{"compound": "SrMg3Zn2", "space_group": "P6/mmm, hexagonal", "method": "DFT-r2SCAN", "elastic shear modulus [GPa]": 24, "Young's modulus [GPa]": 60}
{"compound": "BaOs2P2", "space_group": "I4/mmm, tetragonal", "method": "DFT-r2SCAN", "elastic shear modulus [GPa]": 53, "Young's modulus [GPa]": 136}
{"compound": "LiCuIn2Te4", "space_group": "I-4, tetragonal", "method": "DFT-r2SCAN", "elastic shear modulus [GPa]": 16, "Young's modulus [GPa]": 42}
{"compound": "Sc2RuAl", "space_group": "Fm-3m, cubic", "method": "DFT-r2SCAN", "elastic shear modulus [GPa]": 46, "Young's modulus [GPa]": 121}
{"compound": "Mo4Ga3Al17", "space_group": "P321, trigonal", "method": "DFT-r2SCAN", "elastic shear modulus [GPa]": 103, "Young's modulus [GPa]": 245}
{"compound": "CsCu3O2", "space_group": "P-3m1, trigonal", "method": "DFT-r2SCAN", "elastic shear modulus [GPa]": 10, "Young's modulus [GPa]": 26}
{"compound": "NaCl-type lanthanum monoxide", "method": "DFT-r2SCAN", "elastic shear modulus [GPa]": 66, "Young's modulus [GPa]": 170}
{"compound": "LiZnGe2N4", "space_group": "I-4, tetragonal", "method": "r²SCAN+rVV10", "elastic shear modulus [GPa]": 47, "Young's modulus [GPa]": 125}
{"compound": "Cu2GaAl3", "space_group": "P-4m2, tetragonal", "method": "DFT-r2SCAN", "elastic shear modulus [GPa]": 55, "Young's modulus [GPa]": 140}
{"compound": "Ga2VO4", "space_group": "Imma, orthorhombic", "method": "DFT-r2SCAN", "elastic shear modulus [GPa]": 80, "Young's modulus [GPa]": 212}
{"compound": "HfTaC2", "space_group": "P4/mmm, tetragonal", "observed": "HfTaC2 (alloy, Fm-3m): Young's modulus 549 GPa (95.7% dense)", "method": "DFT-r2SCAN", "elastic shear modulus [GPa]": 221, "Young's modulus [GPa]": 531}
{"compound": "SnBi3", "space_group": "Im-3m", "method": "r²SCAN+rVV10", "elastic shear modulus [GPa]": 24, "Young's modulus [GPa]": 63}